Calculated properties

Compound & Symmetry & System & Functional & Remark & Result & experiment \\
\hline
K$_{2}$SbNbO$_{6}$ & #6 & shear strain of +3% between the [100] and [010] directions & DFT (PBEsol) & doubtful: it relaxed to a cell whose proportions differ from the given one's by over 8% & theoretical energy gap 0.62 eV & - \\
Si$_{2}$GeO$_{6}$ & #5 & - & DFT (PBEsol) & - & lowest optical-branch frequency at the BZ center (negative for an imaginary mode) 120.4 cm-1; ε$_{∞}$ (isotropic average) 2.676; orientationally averaged refractive index in the long-wavelength limit 1.636 & - \\
FeCo$_{3}$Si$_{4}$ & #146 & - & SevenNet-l3i5 (machine-learned potential) & - & B$_{0}$ 205 GPa & - \\
NaBiS$_{2}$ & #166 & - & r2SCAN meta-GGA & - & theoretical minimum vertical band gap 1.949 eV & NaBiS2 (alloy, Fm-3m): band gap 1.4 eV (nanostructure, optical absorption) \\
La4PbSb2 & I-42d & +2.4% biaxial strain in the (001) plane, other dimensions held & SevenNet-0 (machine-learned potential) & - & energy relative to the unstrained structure 12.42 meV per atom; ⟨σ$_{∥}$⟩ (tension positive) 2.359 GPa & - \\
LiScAs$_{2}$O$_{7}$ & #5 & under uniaxial strain of +2.4% in the [100] direction & DFT (PBEsol) & - & effective mass of electrons 0.57 m0 & - \\
WMo3SeTe7 & P3m1 & +1.5% biaxial strain in the (0001) plane & r²SCAN+rVV10 & - & reciprocal of the direction-averaged inverse hole effective mass 1.079 m0; energy relative to the unstrained structure 5.614 meV per atom; ⟨σ$_{∥}$⟩ (tension positive) 2.349 GPa & - \\
wurtzite AlP & #186 & under an applied pressure of 2 GPa & GFN1-xTB (tight binding) & - & volume 20.9 Å³/atom & - \\
Fe & #225 & ferromagnetic (001) planes stacked antiferromagnetically & DFT (PBEsol) & - & mass density 8.962 g/cm3; mean nearest-neighbour distance 2.405 Å & Fe (α, bcc, Im-3m): density 7.87 g/cm³ (298 K) \\
Li$_{2}$MnV$_{3}$O$_{8}$ & #160 & under uniaxial strain of -1% in the [0001] direction & PET-OMat-S (machine-learned potential) & - & volume 10.8 Å³/atom & - \\
CsGaS2-mC16 & C2/c & -2.4% biaxial strain in the (001) plane & PET-OMAD-S (machine-learned potential) & - & energy relative to the unstrained structure 3.263 meV per atom; ⟨σ$_{∥}$⟩ (tension positive) -0.767 GPa & - \\
β-pyrochlore CsOs$_{2}$O$_{6}$ & - & under an applied pressure of 12 GPa & r²SCAN+D3(BJ)+SOC & - & volume 13.5 Å³/atom & - \\
CuMgO2 & P-6m2 & - & DFT (PBE) & - & density of states N(E) averaged over approximately E$_{F}$ ± 0.2 eV 0.464 states/eV per atom; Fermi-surface average of v$_{F}$ 2.881 10⁵ m/s; energy relative to the Pm phase -111.9 meV per atom & - \\
Sc$_{6}$CoTe$_{2}$ & #189 & uniaxial ε_[0001] = -1.5%, ε$_{⊥}$ = 0 & DFT (PBE) & - & density of states N(E) averaged over approximately E$_{F}$ ± 0.2 eV 1.221 states/eV per atom & - \\
AuCNS & P63mc & - & PET-MAD-S 1.6 (machine-learned potential) & without LO-TO splitting & maximum zone-center phonon frequency (no LO-TO splitting) 2124 cm-1 & - \\
wurtzite LiCl & - & shear strain of +4.5% between the [0001] and [11$\bar{2}$0] directions & GW (G0W0@PBE) & - & theoretical minimum vertical band gap 8.867 eV & unstrained LiCl (rock-salt, Fm-3m): band gap 9.5 eV (approximate) \\
TaNb3AsP3 & Pmm2 & +0.75% uniaxial strain along [100] & DFT (PBEsol) & - & energy relative to the unstrained structure 0.642 meV per atom; axial stress under uniaxial loading (tensile positive) 1.896 GPa & - \\
ordered Si$_{0.5}$Ge$_{0.5}$ & #44 & (010) in-plane biaxial strain of -0.5% & DFT (PBEsol) & doubtful: the gap is so narrow that the bands may be inverted & effective mass of electrons 0.26 m0 & - \\
CeAlGe & #109 & uniaxial ε_[100] = +3%, ε$_{⊥}$ = 0 & DFT (PBEsol) & - & mean nearest-neighbour distance 2.709 Å; shortest Al–X distance (X in the first shell) 2.450 Å; maximum first-shell bond length around aluminum 2.468 Å & - \\
In$_{3}$GaAsSb$_{3}$ & #25 & uniaxial ε_[010] = +1.6%, ε$_{⊥}$ = 0 & PBE+D4 & - & theoretical energy gap 0.00 eV & - \\
Ge$_{3}$N$_{4}$ & #159 & - & DFT (PBEsol) & - & volume 12.5 Å³/atom & - \\
MgLa2WO6 & R-3 & - & WC & doubtful: the gap is so narrow that the bands may be crossed or inverted & theoretical energy gap 0.02 eV & - \\
ordered Hf$_{0.125}$Ti$_{0.875}$Si & #47 & under uniaxial strain of +0.8% in the [010] direction & DFT (PBE) & - & density of states N(E) averaged over approximately E$_{F}$ ± 0.4 eV 0.573 states/eV per atom & - \\
NiAgAl$_{2}$ & #160 & (0001) in-plane biaxial strain of +1.5% & DFT (PBE) & doubtful & energy relative to the unstrained structure 3.651 meV per atom & - \\
Ba2CuS3 & P-6 & - & DFT (PBE) & - & density of states N(E) averaged over approximately E$_{F}$ ± 0.2 eV 0.664 states/eV per atom; spin polarization around the Fermi energy -39.57 %; largest atomic spin magnetic moment 0.328 μB & - \\
TaW$_{7}$ & #10 & - & EAM (force field) & - & volume 16.1 Å³/atom & - \\
Zn2SeTe & Pmc21 & Pm order with 67% unlike pairs & DFT-LDA & - & energy relative to the ordered P3m1 structure -14.51 meV per atom & - \\
ZrPdSn & #216 & - & DFT (PBEsol) & - & mass density 8.363 g/cm3; mean nearest-neighbour distance 2.732 Å; unit-cell edge length a 6.310 Å; average of the 8 shortest interatomic distances from the Pd site 2.732 Å & density 8.32 g/cm³ (AgAsMg type, powder, X-ray density), a = 6.321 Å (diffraction) \\
MoSSe & - & isolated sheet, uniaxial strain of +1% in the sheet plane, transverse to the shortest primitive vector & DFT (PBEsol) & doubtful & EA 4.42 eV & - \\
CaCdZnS$_{3}$ & #156 & - & HSE06@PBE & - & theoretical energy gap 2.44 eV & - \\
ZnCdPbO$_{3}$ & #99 & under an applied pressure of 1.5 GPa & rev-vdW-DF2 & - & density of states N(E) averaged over approximately E$_{F}$ ± 0.4 eV 0.074 states/eV per atom & - \\
CsCoCl$_{3}$ & #194 & ferromagnetic (0001) planes stacked antiferromagnetically & AM05 & doubtful: it includes the strain energy of another functional's geometry & ΔE vs. the FM-initialized calculation 150.2 meV per Co atom & - \\